DFT results

BeCd<sub>6</sub>S<sub>7</sub> [R3m, No. 160] by PBEsol → cell volume per atom 23.2 Å³ per atom
ZnTe [P6<sub>3</sub>/mmc, No. 194] by MACE-MPA-0 (machine-learned potential) → cell volume per atom 24.2 Å³ per atom [experimental value: ZnTe (F-43m): volume 28.22 Å³/atom (diffraction)]